| compound | symmetry | case | functional | result | measured |
|---|---|---|---|---|---|
| LaMgBeH7 (lanthanum magnesium beryllium hydride) | P1, No. 1 | - | r2SCANh | calculated smallest direct band-gap energy E_g,dir 4.45 eV; density ρ 2.92 g/cm3 | - |
| Ag2HfSe3 (silver hafnium selenide) | C2/m, No. 12 | - | hybrid DFT (HSE06) | calculated smallest direct band-gap energy E_g,dir 1.38 eV | - |
| Cs3TeI | Pnma, No. 62 | - | DFT (PBE) | calculated smallest direct band-gap energy E_g,dir 1.76 eV | - |
| bismuth oxyselenide | I4/mmm, No. 139 | - | hybrid DFT (HSE06) | calculated smallest direct band-gap energy E_g,dir 2.20 eV | - |
| AlSb2Te2BrCl4 | C2/c | - | hybrid DFT (HSE06) | calculated smallest direct band-gap energy E_g,dir 1.16 eV | - |
| Na2H(OH) | Pma2 | - | DFT (PBE) | calculated smallest direct band-gap energy E_g,dir 3.57 eV | - |
| calcium borohydride | C2, No. 5 | - | hybrid DFT (HSE06) | calculated smallest direct band-gap energy E_g,dir 6.97 eV | - |
| Hf2TiO6 | Pca21 | no spin | hybrid DFT (HSE06) | calculated smallest direct band-gap energy E_g,dir 4.51 eV; density ρ 8.79 g/cm3 | - |
| NiCr2TiO6 (nickel chromium titanium oxide) | R3, No. 146 | - | r2SCAN+U | calculated smallest direct band-gap energy E_g,dir 2.62 eV | - |
| MgVO4H2 | P2_1/c, No. 14 | - | hybrid DFT (HSE06) | calculated smallest direct band-gap energy E_g,dir 2.84 eV | - |
| CsTcO(OH)F2 | Pnma, No. 62 | - | DFT (r2SCAN) | calculated smallest direct band-gap energy E_g,dir 1.85 eV | - |
| MgFeP (magnesium iron phosphide) | P-62m, No. 189 | - | DFT (r2SCAN) | calculated smallest direct band-gap energy E_g,dir 0.15 eV | - |
| Pb2BiSbO6 | R3, No. 146 | - | hybrid DFT (HSE06) | calculated smallest direct band-gap energy E_g,dir 3.54 eV | - |
| K2PdBr5 (potassium palladium bromide) | P4/m, No. 83 | - | hybrid DFT (HSE06) | calculated smallest direct band-gap energy E_g,dir 1.14 eV | - |
| tetragonal thallium monoselenide | - | - | hybrid DFT (HSE06) | calculated smallest direct band-gap energy E_g,dir 1.23 eV | smallest direct gap 1.05 eV (along c, polarised optical measurement) |
| SrIn2P2 (strontium indium phosphide) | P6_3/mmc, No. 194 | - | HSEsol | calculated smallest direct band-gap energy E_g,dir 1.05 eV; density ρ 4.94 g/cm3; E_hull (compound itself excluded from the hull) -66 meV per atom | - |
| LiSr2AlO4 (lithium strontium aluminum oxide) | I-4, No. 82 | - | hybrid DFT (HSE06) | calculated smallest direct band-gap energy E_g,dir 5.73 eV; density ρ 4.18 g/cm3 | - |
| SrSnTe2 (strontium tin telluride) | P2_12_12_1, No. 19 | - | DFT (PBE) | calculated smallest direct band-gap energy E_g,dir 0.87 eV | - |
| Si2H6Te | P-1 | - | r2SCAN+rVV10 | calculated smallest direct band-gap energy E_g,dir 3.33 eV | - |
| barium chloroiodide | P6_3/mmc, No. 194 | - | HSE06+D3 | calculated smallest direct band-gap energy E_g,dir 4.02 eV; density ρ 4.83 g/cm3; E_hull (compound itself excluded from the hull) 118 meV per atom | BaICl (Pnma): density 4.6 g/cm³ (Eu-doped) |
| barium hexafluorozirconate | Fm-3m, No. 225 | - | hybrid DFT (HSE06) | calculated smallest direct band-gap energy E_g,dir 9.16 eV | - |
| In2SbAs | P-4m2 | - | HSE06+D3 | calculated smallest direct band-gap energy E_g,dir 0.32 eV; density ρ 5.84 g/cm3; E_hull (compound itself excluded from the hull) 24 meV per atom | InAs0.50Sb0.50 (alloy, zinc blende, F-43m): band gap 0.11 eV (film, 5 K, magneto-infrared transmission) |
| Tl3LaTe3 (thallium lanthanum telluride) | R3c, No. 161 | - | r2SCAN+rVV10 | calculated smallest direct band-gap energy E_g,dir 1.09 eV | - |
| lithium orthoniobate | I-42m, No. 121 | - | hybrid DFT (HSE06) | calculated smallest direct band-gap energy E_g,dir 6.98 eV | - |
| Sr2Zn2SnN4 (strontium zinc tin nitride) | R-3m, No. 166 | - | hybrid DFT (HSE06) | calculated smallest direct band-gap energy E_g,dir 1.55 eV | - |
| tricalcium silicate | R-3, No. 148 | - | hybrid DFT (HSE06) | calculated smallest direct band-gap energy E_g,dir 6.01 eV | - |
| RbLi3BeO3 (rubidium lithium beryllium oxide) | P2_1, No. 4 | - | hybrid DFT (HSE06) | calculated smallest direct band-gap energy E_g,dir 6.14 eV | - |
| K3(B12H12)I | R-3m, No. 166 | - | DFT (r2SCAN) | calculated smallest direct band-gap energy E_g,dir 5.34 eV | - |
| CsTlF4 (cesium thallium fluoride) | P4/mmm, No. 123 | - | hybrid DFT (HSE06) | calculated smallest direct band-gap energy E_g,dir 5.46 eV | - |
| Li2SCl6 | P4_2/mnm, No. 136 | - | hybrid DFT (HSE06) | calculated smallest direct band-gap energy E_g,dir 2.91 eV | - |
| CsLu2Cu3Se5 (cesium lutetium copper selenide) | Cmcm, No. 63 | - | DFT (r2SCAN) | calculated smallest direct band-gap energy E_g,dir 1.65 eV | - |
| NaSbTe2 | R-3m | - | r2SCANh | calculated smallest direct band-gap energy E_g,dir 1.62 eV; density ρ 5.26 g/cm3 | NaSbTe2 (alloy, Fm-3m): band gap 0.47 eV; NaSbTe2 (cubic, Fm-3m): density 5.24 g/cm³ (calculated from lattice parameters; quenched, metastable) |